Calculated properties

DFT-PBEsol run on KNbO3 (Pm-3m), at 12 GPa finished: volume = 12.0 Å³/atom; vs lab value: KNbO3 (P4mm) at ambient pressure: volume 12.98 Å³/atom (diffraction)
DFT-HSE06 run on rhombohedral AsNi2GaO6 (R3) finished: volume = 9.5 Å³/atom
DFT-HSE06 run on tetragonal Ti3Ag2 (I4/mmm) finished: volume = 17.0 Å³/atom
DFT-PBEsol run on orthorhombic CuIn3Sb3 (Fmm2) finished: volume = 23.6 Å³/atom
DFT (LDA) run on tetragonal WMoCo2 (P4/mmm) finished: volume = 12.3 Å³/atom
DFT-HSE06 run on δ-AuSn, +2% biaxial strain in the (0001) plane finished: volume = 23.7 Å³/atom; vs lab value: unstrained AuSn (P63/mmc): volume 22.35 Å³/atom (diffraction)
MACE-MPA-0+D3(BJ) (machine-learned potential) run on triclinic C6H3F5O3Se (P-1), at 0.5 GPa finished: volume = 11.3 Å³/atom
optB86b-vdW run on CsCl-type PdIn, +3.6% biaxial strain in the (110) plane finished: volume = 18.1 Å³/atom
SevenNet-l3i5 (machine-learned potential) run on Nb5Ir7 (Pmm2), at 12 GPa finished: volume = 15.3 Å³/atom
DFT-PBEsol run on tetragonal InAlS2 (I-42d) finished: volume = 23.5 Å³/atom
SevenNet-0 (machine-learned potential) run on CuMnO2 (P-1), -1% uniaxial strain along [100] finished: volume = 12.1 Å³/atom; vs lab value: unstrained CuMnO2 (C2/m): volume 11.38 Å³/atom (diffraction)
DFT-PBEsol run on trigonal SnGe4C7 (P3m1) finished: volume = 11.3 Å³/atom
rVV10 run on triclinic C18H12Br4 (P-1) finished: volume = 12.5 Å³/atom
rVV10 run on monoclinic C31H19N3 (Cc), at 4.5 GPa finished: volume = 8.3 Å³/atom; vs lab value: C31H19N3 (Cc) at ambient pressure: volume 10.31 Å³/atom (102 K, diffraction)
DFT (LDA) run on orthorhombic IrCuS4 (Cmmm) finished: volume = 16.9 Å³/atom
rev-vdW-DF2 run on CSe2 (P42/mnm) (remark: doubtful: it relaxed to a cell whose proportions differ from the given one's by over 8%) finished: volume = 30.9 Å³/atom